Within r2SCAN, a neutral In vacancy (site 5 of 7) in In7P3As3Sb (Imm2) (28-atom cell) is found to have a mean outward displacement of first-shell atoms from the defect site of -0.151 Å and a maximum host-atom displacement of 0.214 Å.
Within PBEsol+D3(BJ), P_Zn in monoclinic ZnN₆ (No. 5) (12.5% P substitution) is found to have a cell spin magnetic moment of 1 μ_B and a maximum site-projected spin moment of 0.251 μ_B.
Within r²SCAN+SOC, trigonal Ga₆RuSr₂ (No. 147) is found to have a density of states within about 0.4 eV of the Fermi energy of 0.407 states/eV per atom.
A (010)-oriented surface of monoclinic Pb₃S₂Se (No. 11) (6.3-Å-thick slab) was studied in WC, where its conduction band minimum below the vacuum level equals 3.8 eV.
A (010)-oriented surface of monoclinic Bi₃SeS₃ (No. 11) (9.6-Å-thick slab) was studied in rev-vdW-DF2, where its work function equals 4.3 eV.
Bi_Mn in rocksalt manganese mononitride (No. 225) (on 1 of 16 sublattice sites) was studied in r2SCAN (remark: not the ground state), where its lattice constant a equals 4.281 Å, its average of the 6 shortest interatomic distances from the doping site equals 2.308 Å and its change in cell volume per atom equals 6.278 %.
Within BEEF-vdW, tetragonal ordered Ta₀.₂Nb₀.₈Mo (No. 123) (remark: doubtful: it includes the strain energy of another functional's geometry) is found to have an enthalpy of formation of -0.1 eV/atom.
A (100)-oriented surface of orthorhombic CdCa₂Sb₂ (No. 36) (9.2-Å-thick slab) was studied in HSE06, where its calculated smallest valence-to-conduction band gap at the same k-point equals 1.111 eV.
BaSr (P-3m1) was studied in OFR2, where its density of states within about 0.2 eV of the Fermi energy equals 1.682 states/eV per atom and its mean Fermi velocity ⟨vF⟩ equals 2.006 10⁵ m/s.
La substituting for Ca in CaC6 (P63/mmc) (1 in 8) was studied in MS-B86bl, where its density of states within about 0.4 eV of the Fermi energy equals 0.201 states/eV per atom.
The (10-10) surface of Mg2Ge (P-62m) (18.5 Å film) was studied in rVV10 (remark: doubtful: it includes the strain energy of another functional's geometry), where its γ_surf equals 0.9 J/m^2.
Li substituting for B (5-fold site) in MgB4 (Pnma) (1 in 32) was studied in OFR2, where its ΔE_sub equals 3.6 eV.
Within rMS-RPBEl, Heᵢ⁰ in cubic FeK₂O₆I (No. 225) (40-site supercell, all Δμ = 0 relative to the elemental phases) (remark: not the ground state; doubtful: it includes the strain energy of another functional's geometry) is found to have an E_form of 2.1 eV.
Within HISS, tetragonal Pd₅YSi (No. 123) is found to have a density of states within about 0.4 eV of the Fermi energy of 0.128 states/eV per atom.
Ag_Al in MoSi2-type AlAu₂ (No. 139) (on 1 of 9 sublattice sites) was studied in HSE06, where its density of states within about 0.4 eV of the Fermi energy equals 0.211 states/eV per atom.
Within HSE06, v_S⁰ in monoclinic Zn₂HgSSe₂ (No. 8) (36-site supercell, all Δμ = 0 relative to the elemental phases) is found to have an E_form of 2.4 eV.
Ba2HgSb2 (Cmc21) was studied in PET-OMat-S (machine-learned potential), where its Hill-averaged shear modulus GH equals 14.53 GPa, its modulus of elasticity (Hill average) equals 37.15 GPa, its ν (Hill average) equals 0.279, its longitudinal sound velocity vl (polycrystalline) equals 2.783 km/s, its aggregate shear-wave velocity VS equals 1.542 km/s and its elastic Debye temperature θD equals 150.7 K.
Within vdW-DF-cx, a (11-20)-oriented surface of hexagonal Mo₂NbTiN₄ (No. 187) (4.3-Å-thick slab) (remark: doubtful: it includes the strain energy of another functional's geometry) is found to have a γ_surf of 3.2 J/m^2.
A neutral Cu-on-Nb antisite in NbCuAl (I4mm) (27-atom cell, from the pure elements) was studied in PBEsol, where its E_form equals 1.1 eV.
A (100)-oriented surface of tetragonal MnCd₄S₄Se (No. 82) (13.8-Å-thick slab) was studied in HISS, where its maximum site-projected spin moment equals 4.546 μ_B.
Within rev-vdW-DF2, Cd_Se in beta-indium(II) selenide (on 1 of 16 sublattice sites) (remark: doubtful) is found to have a calculated widest DOS gap near the Fermi level EF of 0.444 eV. Experimentally, undoped InSe (P63/mmc) has a band gap of 1.34 eV (12 K, photoluminescence).
The (100) surface of NbGeAs (P4/nmm) (5.3 Å film) was studied in r2SCAN, where its ⟨dNN⟩ equals 2.634 Å, its distance between the top and bottom atomic planes of the slab equals 3.795 Å and its minimum nearest-neighbour distance equals 2.614 Å.
The (010) surface of Ga2SSeTe (Cc) (13.7 Å film) was studied in PBEsol, where its γ_surf equals 0.6 J/m^2.
Cr_Ta in thoreaulite (SnTa₂O₆) (on 1 of 8 sublattice sites) was studied in HSE06, where its calculated widest DOS gap near the Fermi level EF equals 1.325 eV, its calculated gap between the highest occupied and lowest unoccupied levels equals 0.293 eV and its cell spin magnetic moment equals 1 μ_B.